DFT results

MoWCr2Ni2 (Imm2), superlattice with 1/1 periodicity | DFT (PBEsol) | mean atomic volume 12.2 Å³ per atom
CeSnO4 (P4/mmm), superlattice with 1/1 periodicity | r²SCAN+D3(BJ)-ATM | mean atomic volume 12.2 Å³ per atom
Zr3Pb (P6_3/mmc) | DFT (r2SCAN) | mean atomic volume 22.9 Å³ per atom
La2Lu2Ge2O (I4/mmm) | HSE12s | mean atomic volume 23.6 Å³ per atom
Cs5KSbAs (P3m1), superlattice with 2/2 periodicity | DFT (r2SCAN) | mean atomic volume 50.5 Å³ per atom
Sc4Ru2LiCu (P4/nmm), superlattice with 2/2 periodicity | PET-OMat-S (machine-learned potential) | mean atomic volume 17.1 Å³ per atom
epsilon1-Cu3Ge (Pmmn) | DFT (PBEsol) | mean atomic volume 12.3 Å³ per atom
Ta4AuGa (I422) | DFT (PBEsol) | mean atomic volume 17.2 Å³ per atom
rutile-type ZrO2 (P42/mnm) | hybrid DFT (HSE06) | mean atomic volume 12.8 Å³ per atom [experiment: ZrO2 (P21/c): volume 11.74 Å³/atom (diffraction)]
Ru3AsP (P-3m1), superlattice with 2/2 periodicity | hybrid DFT (HSE06) | mean atomic volume 14.2 Å³ per atom
ReAlSi (P4/nmm) | DFT (PBEsol) | mean atomic volume 13.5 Å³ per atom
TaTiRu2 (Pccm), superlattice with 2/2 periodicity | DFT (PBEsol) | mean atomic volume 15.0 Å³ per atom